Calculated properties

r2SCANh run on CdI2-type MnI₂ finished: spin magnetic moment μ_S on the manganese atom = 4.61 μB [experiment: ordered moment = 4.6 μB (CdI2 type, for Mn, helimagnetic phase)]
PBE0 run on marokite (CaMn₂O₄) finished: spin magnetic moment μ_S on the manganese atom = 3.26 μB [experiment: ordered moment = 3.6 μB (orthorhombic, for Mn, 4.2 K)]
LDA run on pyrophanite (MnTiO₃) [R3̄] finished: spin magnetic moment μ_S on the manganese atom = 3.66 μB [experiment: ordered moment = 4.529 μB (for Mn, 5 K, neutron powder diffraction)]
optB86b-vdW run on LuMnO3 [P63cm] finished: spin magnetic moment μ_S on the manganese atom = 3.04 μB [experiment: ordered moment = 3.7 μB (hexagonal YMnO3 type, for Mn, neutron diffraction)]
HSE06 run on α-MnSO₄ finished: spin magnetic moment μ_S on the manganese atom = 4.24 μB [experiment: ordered moment = 4.8 μB (for Mn, 4.2 K, neutron powder diffraction)]
vdW-DF2 run on scacchite (MnCl₂) [R3̄m] finished: spin magnetic moment μ_S on the manganese atom = 4.39 μB
revPBE+D3 run on MnGeP₂ chalcopyrite (remark: D3 may have made this false) finished: spin magnetic moment μ_S on the manganese atom = 3.23 μB
B3LYP run on MnSiO3 [P21/c] finished: spin magnetic moment μ_S on the manganese atom = 4.21 μB
vdW-DF-cx run on joegoldsteinite (MnCr₂S₄) finished: spin magnetic moment μ_S on the manganese atom = 3.78 μB, spin magnetic moment μ_S on the chromium atom = 2.51 μB [experiment: ordered moment = 4.7 μB (for Mn, at 4.2 K, by neutron diffraction), ordered moment = 3 μB (powder, for Cr, 4.2 K, neutron diffraction)]
AM05 run on tetragonal MnSn₂ [I4/mcm] finished: spin magnetic moment μ_S on the manganese atom = 2.19 μB [experiment: ordered moment = 2.3 μB (tetragonal, for Mn, neutron diffraction)]
r2SCAN run on Heusler Ru₂MnGe finished: spin magnetic moment μ_S on the manganese atom = 3.40 μB [experiment: ordered moment = 3.8 μB (for Mn, neutron diffraction)]
vdW-DF2 run on Heusler Mn₂VAl [Fm3̄m] finished: spin magnetic moment μ_S on the manganese atom = 1.38 μB, spin magnetic moment μ_S on the vanadium atom = 0.73 μB [experiment: ordered moment = 1.5 μB (L21, for Mn, 298 K, neutron powder diffraction), ordered moment = 0.9 μB (for V, by neutron diffraction)]
PBE+U run on triclinic K₂Mn(SO₄)₂·2H₂O [P1̄] finished: spin magnetic moment μ_S on the manganese atom = 4.30 μB
r2SCAN run on tetragonal Na₂MnGe₂Se₆ [I4/mcm] finished: spin magnetic moment μ_S on the manganese atom = 4.31 μB
HSEsol run on Heusler Pd₂MnSn finished: spin magnetic moment μ_S on the manganese atom = 4.37 μB [experiment: ordered moment = 4.23 μB (for Mn, magnetic and neutron diffraction study)]
r2SCAN+rVV10 run on orthorhombic LiMnPO₄ [Pnma] finished: spin magnetic moment μ_S on the manganese atom = 4.19 μB [experiment: ordered moment = 5.2 μB (olivine, for Mn, neutron diffraction)]
r2SCAN run on tetragonal Mn₂Sb [P4/nmm] finished: spin magnetic moment μ_S on the manganese atom = 4.24 μB [experiment: ordered moment = 2.13 μB (Cu2Sb type, for Mn, M(I) site)]
PBE+D3 run on beta-MnS [F-43m] (remark: D3 may have made this false) finished: spin magnetic moment μ_S on the manganese atom = 3.69 μB [experiment: ordered moment = 5 μB (β, for Mn, 4.7 K)]
HSE06 run on pyrite-type MnTe2 [Pa-3] finished: spin magnetic moment μ_S on the manganese atom = 4.54 μB [experiment: ordered moment = 5 μB (pyrite, for Mn)]
r2SCAN run on tetragonal Pb₂MnO₄ [P4̄2₁c] finished: spin magnetic moment μ_S on the manganese atom = 2.46 μB
r2SCAN+rVV10 run on iseite (Mn₂Mo₃O₈) finished: spin magnetic moment μ_S on the manganese atom = 4.04 μB, spin magnetic moment μ_S on the molybdenum atom = 0.01 μB [experiment: ordered moment = 4.3 μB (for Mn, 4.2 K, neutron powder diffraction)]
HSEsol run on hauerite (MnS2) [Pa-3] finished: spin magnetic moment μ_S on the manganese atom = 4.37 μB [experiment: ordered moment = 5 μB (for Mn, 4.2 K)]
BEEF-vdW run on galaxite (MnAl₂O₄) finished: spin magnetic moment μ_S on the manganese atom = 3.94 μB [experiment: ordered moment = 3.3 μB (spinel, for Mn, neutron diffraction)]
HSEsol run on trigonal MnBr₂ [P3̄m1] finished: spin magnetic moment μ_S on the manganese atom = 4.53 μB [experiment: ordered moment = 5 μB (trigonal, for Mn, 1.35 K)]